ScAl5N6 (P31m), neutral Al vacancy (site 2 of 2), 36-atom cell; optB88-vdW; M_tot per cell 3.001 μB; largest local magnetic moment (spin contribution) 0.451 μB
Pb2BaC2O6F2 (R-3m, No. 166), free-standing 2D crystal, 3 layers; HSE12s; CBM depth below vacuum 1.05 eV
(100)-oriented Ni8Ir2Fe surface (C2/m, No. 12), 12.3 Å film; r²SCAN; mean nearest-neighbour (NN) spacing 2.454 angstrom; separation of the film's two opposite outermost atomic planes 11.54 angstrom; shortest interatomic contact 2.418 angstrom
rhombohedral LaOF; PBEsol; volume per atom 15.5 A^3/atom; vs experiment: volume = 15.96 Å³/atom (diffraction)
MgSiPAs (I212121); PET-MAD-S 1.6 (machine-learned potential); volume per atom 22.2 A^3/atom
ordered Al0.5In0.5B3N3P (C2, No. 5); vdW-DF-cx (remark: doubtful); electron effective mass 0.74 m₀
(010)-oriented TiZnO3 surface (P-1, No. 2), 9.7 Å film; optB86b-vdW; valence band maximum below the vacuum level 7.32 eV
cubic double perovskite NbAlSr2O6, Zn substituting for Al (Zn(Al)), 1 in 4; r²SCAN (remark: doubtful); M_tot per cell 1 μB
NiLaSiN (P4/nmm, No. 129), neutral Ni-site vacancy (V(Ni)), 32-atom cell; PBEsol+DMFT; largest persistent d-electron local moment in the paramagnet 0.063 μB; maximum short-time (τ = 0) d-shell moment 0.992 μB
Zn2HgSSe2 (Cm, No. 8), I substituting for Se (I(Se)) (next to 2 Hg and 2 Zn), 1 in 12; r²SCAN; unit-cell edge length a 13.60 angstrom; b 4.035 angstrom; lattice parameter c 5.831 angstrom; avg. dopant–NN distance (4 neighbors) 2.933 angstrom; change in cell volume per atom 2.555 %
PdErAsP (P4/nmm, No. 129); MACE-MPA-0 (machine-learned potential); volume per atom 18.6 A^3/atom
Sn3In5 (P4/mmm, No. 123); vdW-DF; DOS within ~0.4 eV of E_F 0.469 states/eV per atom